Calculated properties

Within vdW-DF-cx, Pb2NbSnO6 (space group Pmm2) (remark: doubtful: it includes the strain energy of another functional's geometry) is found to have an E$_{form}$ of -1.8 eV/atom.
K2Te (space group Fm-3m) (-0.5% biaxial strain in the (110) plane) was studied in DFT-PBE, where its computed VBM–CBM gap equals 2.1 eV.
the indium aluminum antimonide InAl$_2$Sb$_3$ (space group P3m1) was studied in HSE06@PBE, where its computed minimum vertical band gap equals 1.370 eV.
the iron gallium nitride Fe$_3$GaN (space group Pm-3m) was studied in DFT-PBEsol (remark: doubtful: a missing or small moment may come from starting with too little spin, or none), where its cell volume per atom equals 10 Å³ per atom.
A-type Y2O3 (space group P-3m1) was studied in PBE0, where its computed VBM–CBM gap equals 6.5 eV. In experiments on Y2O3 (bixbyite, Ia-3), the band gap is 5.5 eV.
Within DFT-PBEsol, Al$_2$Ga$_4$P$_5$Sb (space group Cm) (remark: doubtful) is found to have an electron band mass of 0.36 mₑ.
TiMoRu$_3$Ir$_3$ intermetallic (space group P4mm) was studied in DFT-PBEsol, where its cell volume per atom equals 14 Å³ per atom.
Within CHGNet 0.3.0 (machine-learned potential), L12 Ni$_3$Pt (using the PtCu$_3$ cell parameters) is found to have a min. optical phonon freq. at Γ (imag. as negative) of 72.32 cm^-1.
Within PBE+D3(BJ), antimony trisulfide (space group R-3m) (biaxially strained by -1% in the (0001) plane) (remark: doubtful: the gap is so narrow that the bands may be inverted) is found to have a directional harmonic mean hole mass ⟨1/m$_h$*⟩⁻¹ of 0.268 mₑ.
Within PET-OMAD-S (machine-learned potential), omega-phase titanium (biaxially strained by +1% in the (10-10) plane) (remark: without LO-TO splitting) is found to have a highest-frequency Γ mode without LO–TO splitting of 201 cm^-1.
Cd$_3$STe$_2$ (space group Cm) (biaxially strained by -1.2% in the (001) plane) was studied in DFT-r2SCAN, where its cell parameter a equals 19.20 Å, its b equals 4.429 Å, its unit-cell parameter c equals 9.085 Å, its D$_{calc}$ equals 5.518 g/cc, its ⟨d$_{NN}$⟩ equals 2.660 Å and its smallest first-neighbour distance of sulfur equals 2.548 Å.
Within PBE+U, the sodium copper chromium fluoride Na$_2$CuCrF$_6$ (space group Pnnm) is found to have a maximum atom-resolved spin moment of 2.930 μB.